Simulation summary

mercury manganese telluride (HgMnTe$_{2}$) [P$\bar{3}$m1, No. 164] by WC → net magnetization 0.63 μB/atom
strontium ruthenium tantalum oxide (Sr$_{2}$RuTaO$_{6}$) [P4/mmm, No. 123] by DFT (PBEsol) → net magnetization 0.10 μB/atom
NaYNi4Si2 [No. 187] by DFT-LDA → theoretical electronic band gap 0.00 eV
calcium bismuth niobium oxide (Ca$_{2}$BiNbO$_{6}$) [P4/mmm, No. 123] by DFT (PBE) → density of electronic states g(E) within roughly 0.2 eV on either side of the Fermi level 0.137 states/eV per atom
Ge$_{4}$S$_{7}$Se [P3m1, No. 156], (0001)-plane biaxial strain: +2% by HSE06 hybrid DFT → theoretical smallest valence-to-conduction band gap at the same k-point 1.315 eV
mercuric sulfide (HgS) [P6$_{3}$mc, No. 186], (10$\bar{1}$0)-plane biaxial strain: -0.5% by DFT (PBEsol) → elastic strain energy 0.293 meV/atom, mean biaxial stress (tension positive) -0.362 GPa
KLaTi2O6 [Amm2] by r2SCAN meta-GGA (remark: doubtful) → hole effective mass (harmonic mean over directions) 1.219 m_e
cadmium zinc oxide (CdZn$_{3}$O$_{4}$) [P3m1, No. 156], under uniaxial strain of +1.5% in the [0001] direction by HSE06@PBE → theoretical smallest valence-to-conduction band gap at the same k-point 1.693 eV [measured: CdZn3O4 (alloy, P63mc): band gap = 2.46 eV (film, near-band-edge luminescence)]
magnesium cadmium oxide (Mg$_{2}$CdO$_{3}$) [Immm, No. 71] by SevenNet-l3i5 (machine-learned potential) → average volume per atom 11.1 A^3/atom
Cu2HgCl4 [I-42m] by DFT (PBEsol) → theoretical electronic band gap 0.00 eV
Sn$_{3}$S$_{2}$Se$_{4}$, free-standing 2D crystal by HSE06 hybrid DFT (remark: doubtful) → ionization potential 6.49 eV
PbHg2Zn2S5 [Imm2] by r2SCAN meta-GGA → average volume per atom 24.4 A^3/atom
In$_{2}$PSb [R3m, No. 160], under uniaxial strain of -1.5% in the [0001] direction by CHGNet 0.3.0 (machine-learned potential) → average volume per atom 30.7 A^3/atom
W-Mo-Pt compound WMoPt$_{2}$ [Pmm2, No. 25] by PBEsol+SOC → theoretical electronic band gap 0.00 eV
Pb3SeTe2 [P-6m2] by DFT (PBEsol) → enthalpy of formation -0.37 eV atom⁻¹
MgInB$_{2}$C$_{2}$ [Pmm2, No. 25] by DFT (PBEsol) → unit-cell parameter a 2.649 Å, b 5.291 Å, lattice parameter c 4.977 Å, ρ 4.399 g/cm3, ⟨d$_{NN}$⟩ 1.909 Å